Simulation summary

Rb2SiF6 [Fm-3m] by GGA-PBE → atomic volume 17.3 A^3/atom
rutile OsO2 by GGA-PBEsol → isotropically averaged Drude plasma energy 3.445 eV, bare in-plane plasma frequency ωp,ab 3.496 eV, Drude plasma energy ħω_p along the c axis 3.341 eV, (ρλ)_avg over directions 15.33 10⁻¹⁶ Ω m², ρλ figure of merit for basal-plane transport 14.90 10⁻¹⁶ Ω m², product of resistivity and electron mean free path along the c direction 16.26 10⁻¹⁶ Ω m²
TaTiC2 [P-4m2] by r²SCAN → enthalpy of formation -0.36 eV/atom
rock-salt ZrC [Fm-3m], +3% biaxial strain in the (001) plane by r²SCAN → product of resistivity and electron mean free path along the c direction 34.25 10⁻¹⁶ Ω m², strain energy 35.09 meV atom⁻¹, average in-plane normal stress (+ tensile, − compressive) 13.38 GPa
AlInP2 [P-4m2], +1.6% strain applied along the [110] axis by GGA-PBEsol → bulk elastic modulus 75 GPa
AlB2-type NbB2 [P6/mmm] by GGA-PBEsol → Voigt–Reuss–Hill shear modulus 225.3 GPa, VRH-averaged elastic modulus E 541.6 GPa, stiffness matrix element C11 631.0 GPa, stiffness matrix element C12 113.8 GPa, stiffness matrix element C13 193.5 GPa, stiffness matrix element C33 469.2 GPa; vs experimental value: Young's modulus = 630 GPa
villiaumite (NaF), -1% strain applied along the [111] axis by GGA-PBEsol → atomic volume 12.5 A^3/atom; vs experimental value: unstrained NaF (Fm-3m): volume = 12.49 Å³/atom (341 K, diffraction)
NaCl-type BaTe, -0.75% strain applied along the [110] axis by GGA-PBEsol → atomic volume 41.8 A^3/atom; vs experimental value: unstrained BaTe (Fm-3m): volume = 42.62 Å³/atom (diffraction)